Calculated properties

[r2SCAN] LuSbO4 (C2/c): formation energy per atom = -2.56 eV/atom
[r2SCAN] Ti2MoSn (Cmcm): average volume per atom = 17.2 Å³ per atom
[HSE06] Sc2S2BrCl (Pmm2): calculated band gap E_g = 3.03 eV
[evGW0 from r²SCAN] hexagonal germanium(IV) oxide: minimum direct band gap (evGW0) = 7.17 eV [expt.: band gap 6.6 eV (hexagonal, quartz type)]
[r2SCAN] Sr2CdAl3 (R-3m): density = 4.17 g/cm^3, decomposition energy (negative if stable) = 47 meV/atom, E_coh per atom = 2.85 eV/atom, D(E_F) = 0.49 per eV per atom
[r2SCAN] RaNH (I4mm): density = 6.94 g/cm^3, E_coh per atom = 3.47 eV/atom
[r2SCAN] CaRuN (P4_2/mmc): calculated band gap E_g = 0.00 eV
[r2SCAN] NbC (P63/mmc): average volume per atom = 11.2 Å³ per atom [expt.: NbC (Fm-3m): volume 11.16 Å³/atom (diffraction)]